{"compound": "Pt2Se3Te", "space_group": "P3m1", "method": "DFT-LDA", "volume [Å³ per atom]": 20.8}
{"compound": "YAl3N4", "space_group": "Cmmm", "method": "SevenNet-l3i5 (machine-learned potential)", "shear modulus (Hill average) [GPa]": 80.57, "Young's modulus (Hill average) [GPa]": 215.2, "Poisson's ratio (Hill average)": 0.336, "longitudinal speed of sound in a polycrystal [km/s]": 8.336, "transverse speed of sound in a polycrystal [km/s]": 4.146, "elastic Debye temperature [K]": 642.9}
{"compound": "Hf2TiNbO8", "space_group": "I-4m2", "method": "MACE-MPA-0 (machine-learned potential)", "shear modulus (Hill average) [GPa]": 71.75, "Young's modulus (Hill average) [GPa]": 196.8, "highest zone-centre vibration of the computed cell [cm⁻¹]": 664.7, "Poisson's ratio (Hill average)": 0.371, "longitudinal speed of sound in a polycrystal [km/s]": 6.519, "transverse speed of sound in a polycrystal [km/s]": 2.951}
{"compound": "nickeline (NiAs)", "space_group": "P63/mmc", "system": "(11-20) surface, 7.3 Å film", "method": "DFT (PBEsol)", "density of states within about 0.4 eV of the Fermi level [states/eV per atom]": 0.636}
{"compound": "BeFeCoSi(110) surface", "space_group": "F-43m", "system": "7.5 Å film", "method": "DFT (PBEsol)", "remark": "doubtful", "mean distance to the nearest neighbour [Å]": 2.273, "distance between the film's outermost nuclei [Å]": 5.689, "shortest distance between two atoms [Å]": 2.257}
{"compound": "CoIrNi2Si8", "space_group": "C2/m", "method": "PET-OMat-S (machine-learned potential)", "bulk modulus [GPa]": 162}
{"compound": "Ni", "space_group": "R-3m", "system": "under +1.6% of biaxial strain in the (111) plane", "method": "DFT (PBE)", "density of states within about 0.4 eV of the Fermi level [states/eV per atom]": 1.548, "spin polarisation near the Fermi level [%]": -72.27, "largest spin moment on one atom [μB]": 0.711, "experiment": "unstrained Ni (Fm-3m): ordered moment 0.62 μB (for Ni, neutron scattering)"}
{"compound": "In2TeSe", "space_group": "R3m", "method": "MACE-MPA-0+D3(BJ) (machine-learned potential)", "remark": "without LO-TO splitting", "top optical phonon [cm⁻¹]": 201}
{"compound": "wurtzite zinc oxide", "method": "DFT (PBE)", "lattice constant a [Å]": 3.280, "lattice constant c [Å]": 5.293, "density [g/cm³]": 5.481, "mean distance to the nearest neighbour [Å]": 1.999, "shortest distance between two atoms [Å]": 1.999, "experiment": "a = 3.25, c = 5.21 Å (wurtzite, 300 K), density 5.7 g/cm³ (zincite)"}
{"compound": "Mn3Fe2Pt3Ni4", "space_group": "Pm", "method": "DFT (PBEsol)", "remark": "not the ground state", "volume [Å³ per atom]": 12.1}
{"compound": "ZrSnS4", "space_group": "C2/m", "method": "LAK", "remark": "doubtful: it includes the strain energy of another functional's geometry", "energy of formation [eV per atom]": -1.10}
{"compound": "altaite (lead telluride)", "system": "neutral copper interstitial, 32-atom cell", "method": "DFT-LDA", "theoretical widest gap near the Fermi level [eV]": 0.596, "theoretical gap between filled and empty levels [eV]": 0.000, "experiment": "undoped PbTe (Fm-3m): band gap 0.29 eV (powder, diffuse reflectance)"}
{"compound": "In3GaAs2Sb2", "space_group": "Cm", "method": "PET-OMAD-S (machine-learned potential)", "volume [Å³ per atom]": 29.8}
{"compound": "ordered Sn0.75Ge0.25Se2", "space_group": "P-3m1", "system": "gallium at the tin position (site 1 of 2), 1 in 9", "method": "PBE+D3(BJ)", "substitution energy [eV]": 0.22}
{"compound": "ordered SnSe0.25S0.75", "space_group": "Pm-3m", "method": "DFT-LDA", "energy of formation [eV per atom]": -0.44}
{"compound": "NbSn3S8", "system": "nanosheet", "method": "DFT (r2SCAN)", "work function [eV]": 5.91}
{"compound": "Cs2S3", "space_group": "Cmc21", "method": "DFT (PBEsol)", "lattice constant a [Å]": 7.564, "lattice constant b [Å]": 10.98, "lattice constant c [Å]": 7.935, "experiment": "a = 7.712, b = 10.939, c = 8.111 Å (diffraction, on the paper's own axes)"}
{"compound": "ordered AuAl1.75Ga0.25", "space_group": "P-43m", "method": "DFT (PBE)", "density [g/cm³]": 7.769, "mean distance to the nearest neighbour [Å]": 2.619, "lattice constant a [Å]": 6.070, "mean distance from Ga to its 4 nearest neighbours [Å]": 2.657, "mean distance from Al to its 4 nearest neighbours [Å]": 2.625}
{"compound": "gamma-P3N5", "space_group": "Imm2", "method": "PBE+D4", "energy of formation [eV per atom]": -0.36, "experiment": "P3N5 (phase not stated): formation enthalpy -71.4 kcal/mol (298 K)"}
{"compound": "HgZn2Se3", "space_group": "Imm2", "system": "(100) surface, 8.2 Å film", "method": "DFT (PBEsol)", "surface energy [J/m²]": 0.32}
{"compound": "Sc2AlN3", "space_group": "Immm", "system": "lead at the scandium position, 1 in 10", "method": "DFT (PBEsol)", "lattice constant a [Å]": 3.068, "lattice constant b [Å]": 4.447, "lattice constant c [Å]": 9.232, "mean distance from the doped site to its 6 nearest neighbours [Å]": 2.270, "change in volume per atom [%]": 1.700}
{"compound": "zinc-blende BP", "space_group": "F-43m", "system": "(110) surface, 6.4 Å film", "method": "hybrid DFT (HSE06)", "electron affinity [eV]": 4.84}
{"compound": "Mg2ZnO3(001) surface", "space_group": "Immm", "system": "18.1 Å film", "method": "SCAN", "electron affinity [eV]": 2.68}
{"compound": "GaInAsBi(11-20) surface", "space_group": "P3m1", "system": "4.3 Å film", "method": "DFT-LDA", "surface energy [J/m²]": 0.43}
{"compound": "Al3BiAsSb(11-20) surface", "space_group": "P3m1", "system": "4.3 Å film", "method": "hybrid DFT (HSE06)", "ionization potential [eV]": 5.54}
{"compound": "ordered Mg0.5Zn0.5O(10-10) surface", "space_group": "R-3m", "system": "5.3 Å film", "method": "RPBE+D3", "electron affinity [eV]": 3.58}
{"compound": "chalcopyrite zinc tin antimonide(110) surface", "system": "6.7 Å film", "method": "PET-OMat-S (machine-learned potential)", "surface energy [J/m²]": 0.43}
{"compound": "lithium orthovanadate", "space_group": "Pmn2_1", "method": "r2SCAN+rVV10", "remark": "doubtful: it includes the strain energy of another functional's geometry", "energy of formation [eV per atom]": -2.59}
{"compound": "AlB2-type MgB2", "space_group": "P6/mmm", "system": "neutral O interstitial, 24-atom cell, B-rich", "method": "DFT (PBE)", "remark": "doubtful: it includes the strain energy of another functional's geometry", "defect formation energy [eV]": -1.02}
{"compound": "ordered W0.5Mo0.5Si2(110) surface", "space_group": "P4/mmm", "system": "4.5 Å film", "method": "optB88-vdW", "work function [eV]": 4.59}
{"compound": "germanium-IV(110) surface", "system": "10.0 Å film, hydrogen-capped", "method": "PW91", "remark": "doubtful", "work function [eV]": 4.32}
{"compound": "zinc blende gallium phosphide(110) surface", "space_group": "F-43m", "system": "9.6 Å film", "method": "MS2", "electron affinity [eV]": 4.43, "experiment": "electron affinity 3.45 eV (single crystal, (110) face, cleaved surface, approximate preliminary value, photoemission)"}